SCAN run on AlTaO₄ (F4̄3m, #216) finished: volume = 23.4 Å³ per atom [measured: AlTaO4 (C2/m): volume = 11.73 Å³/atom (diffraction)]
LDA run on TaTiW3 (I4mm) finished: volume = 15.6 Å³ per atom
GGA-PBEsol run on WFe₃Si₂ (P4/mmm, #123) finished: volume = 11.0 Å³ per atom
optPBE-vdW run on Li₂NbBiO₆ (R3̄, #148) finished: volume = 11.6 Å³ per atom
r2SCAN+D3(BJ) run on Hf₃S₃Se₂Te (P3m1, #156), under biaxial strain of +0.75% in the (0001) plane finished: volume = 24.9 Å³ per atom
PET-OMAD-S (machine-learned potential) run on YPd₂Ga (Fm3̄m, #225) finished: volume = 17.3 Å³ per atom
r2SCAN+SOC run on TaV₂W₂Mo (Amm2, #38) finished: volume = 15.3 Å³ per atom
r2SCAN+D3(BJ) run on EuGe2-type BaSi₂ finished: volume = 25.3 Å³ per atom [measured: volume = 25.20 Å³/atom (diffraction)]